Computed values

PBEsol+D3 gives Mg3CdO4 [P3m1, No. 156] (+3.6% shear, axes [0001] and [11-20]) a conduction-band effective mass of 0.30 mₑ.
r²SCAN gives HgNa2SiO4 [C2221, No. 20] a conduction-band effective mass of 0.49 mₑ.
PBEsol+D3(BJ) predicts that InGaSe2 [P-6m2] (-1.6% biaxial strain in the (0001) plane) has a conduction-band effective mass of 0.10 mₑ.
PBE+D3(BJ) predicts that Sb4Se3SI4 [Pm] (+1% uniaxial strain along [100]) has a conduction-band effective mass of 0.31 mₑ.
PBEsol gives zircon-type VLaO4 a conduction-band effective mass of 1.19 mₑ.
PBEsol gives LuH3O3 [P63] (+3% biaxial strain in the (11-20) plane, other dimensions held) (remark: doubtful: a control may not isolate what it is meant to, or may not be quite as described) a conduction-band effective mass of 0.46 mₑ.
PBE gives Pb2ZrSnSe6 [Cm] (+2.25% shear strain between [100] and [010]) a conduction-band effective mass of 0.59 mₑ.
PBE predicts that Hg6Si2O7 [C2/m, No. 12] (uniaxial ε_[010] = +1%, ε_⊥ = 0) has a conduction-band effective mass of 0.48 mₑ.
Experimentally, unstrained Si (Fd-3m) has an electron mass of 0.191 mₑ (the transverse mass). PBE gives open-framework Si (Si24) [Cmcm] (+3% biaxial strain in the (100) plane) a conduction-band effective mass of 0.29 mₑ.
PBE predicts that Cd2V2O7 [C2/m] (-3.6% biaxial strain in the (001) plane) has a conduction-band effective mass of 1.62 mₑ.
PBEsol gives Al2PAs [R3m, No. 160] a conduction-band effective mass of 0.31 mₑ.
PBEsol gives CdZnMo2O8 [P2] (+1.6% biaxial strain in the (100) plane, other dimensions held) a conduction-band effective mass of 1.50 mₑ.
PBEsol gives Zn2Ga3AlO8 [R-3m] (+1.5% biaxial strain in the (0001) plane, other dimensions held) a conduction-band effective mass of 0.25 mₑ.
r²SCAN gives monoclinic SnK2Cl6 ((010) biaxial strain, ε_∥ = +2.4%, ε_⊥ = 0) a conduction-band effective mass of 0.85 mₑ.
PBE predicts that NbBiO4 [P-4m2, No. 115] has a conduction-band effective mass of 0.69 mₑ.
PW91 predicts that TiZr2HfO8 [Cm, No. 8] (at a pressure of 12 GPa) has a conduction-band effective mass of 0.87 mₑ.
r²SCAN predicts that TaBiCa2O6 [Pmm2, No. 25] has a conduction-band effective mass of 2.22 mₑ.
PBEsol predicts that Ta2O5 [Cmmm] (+4.5% uniaxial strain along [100]) (remark: doubtful) has a conduction-band effective mass of 0.39 mₑ.
r²SCAN predicts that SiGe [R3m, No. 160] ((11-20) biaxial strain, ε_∥ = +1%, ε_⊥ = 0) (remark: doubtful) has a conduction-band effective mass of 0.28 mₑ.
vdW-DF-cx gives MgGe2Sn3O6 [P4mm, No. 99] a conduction-band effective mass of 0.46 mₑ.
LDA gives SnCdO2 [P4mm] a conduction-band effective mass of 0.32 mₑ.
LDA gives Al5GaP6 [Cm, No. 8] (uniaxial ε_[010] = -2.4%, ε_⊥ = 0) (remark: doubtful) a conduction-band effective mass of 0.32 mₑ.
r²SCAN gives Ti2HfSr3O9 [P4/mmm, No. 123] a conduction-band effective mass of 0.68 mₑ.
Experiment gives SiC (F-43m) an electron mass of 0.31 m_e (zincblende). optB88-vdW gives 3C-SiC a conduction-band effective mass of 0.30 mₑ.